Calculated properties

[DFT-PBEsol] cubic CaSiO3 perovskite (Pm-3m), +2% uniaxial strain along [001]: volume = 9 Å³ per atom [experiment: unstrained CaSiO3 (P-1): volume = 12.18 Å³/atom (diffraction)]